According to revTPSS, InCu in No. 74 has a DOS within ~0.2 eV of EF of 0.289 states/eV per atom and a Fermi velocity averaged over the Fermi surface of 10.44 10⁵ m/s.
At the LDA level, VTaC2 in No. 187 (+1% [0001] uniaxial strain) shows a DOS within ~0.2 eV of EF of 0.464 states/eV per atom, a ΔE vs. the undeformed cell of 1.150 meV atom⁻¹ and a stress along the uniaxial loading direction (positive for tension) of 3.466 GPa.
According to r²SCAN, AuCu2Cl3 in No. 164 (remark: doubtful) has a DOS within ~0.2 eV of EF of 0.171 states/eV per atom.
At the PBE level, Al4Ta3Nb in No. 47 shows a DOS within ~0.2 eV of EF of 0.372 states/eV per atom.
According to PBEsol, PdZnAl6 in Pmmm (-1% uniaxial strain along [100]) has a DOS within ~0.2 eV of EF of 0.338 states/eV per atom, a ΔE vs. the undeformed cell of 0.367 meV atom⁻¹ and a stress along the uniaxial loading direction (positive for tension) of -0.602 GPa.
According to LDA, IrO2 in No. 136 has a DOS within ~0.2 eV of EF of 0.449 states/eV per atom, a VRH shear modulus G of 107.8 GPa, a Hill-averaged Young's modulus of 291.7 GPa, an elastic stiffness coefficient c11 of 362.6 GPa, an elastic stiffness coefficient c12 of 314.4 GPa and an elastic stiffness coefficient c13 of 241.4 GPa.
According to PBEsol, tetragonal RuSrO3 in No. 140 (-3% isotropic strain within the (001) plane) has a DOS within ~0.2 eV of EF of 0.605 states/eV per atom, a spin polarization around the Fermi energy of -8.58 % and a largest local spin magnetic moment μ_spin of 0.660 μB. Experiment gives unstrained RuSrO3 (Pnma) an ordered moment of 1.4 μB (for Ru, neutron powder diffraction).
According to LDA, AlYAs2 in No. 123 (at the lattice parameters of ScAlAs2) (remark: doubtful) has a DOS within ~0.2 eV of EF of 0.196 states/eV per atom.
At the PBEsol level, NbTi3ZrN5 in No. 107 shows a DOS within ~0.2 eV of EF of 0.374 states/eV per atom.
At the PBEsol level, Sb2VFeO6 in No. 146 (remark: not the ground state; doubtful) shows a DOS within ~0.2 eV of EF of 0.889 states/eV per atom, a spin polarization around the Fermi energy of 9.99 % and a largest local spin magnetic moment μ_spin of 3.532 μB.
At the WC level, TiCoAgAl in P4mm (-2.4% biaxial strain in the (001) plane) shows a DOS within ~0.2 eV of EF of 0.873 states/eV per atom, a ΔE vs. the undeformed cell of 6.353 meV atom⁻¹ and a mean in-plane normal stress in the tension-positive convention of -3.111 GPa.
According to LDA (VWN), Al2Ni in No. 225 (at the lattice parameters of RhAl2) has a DOS within ~0.2 eV of EF of 0.464 states/eV per atom, a Fermi velocity averaged over the Fermi surface of 8.645 10⁵ m/s and a largest local spin magnetic moment μ_spin of 0.000 μB.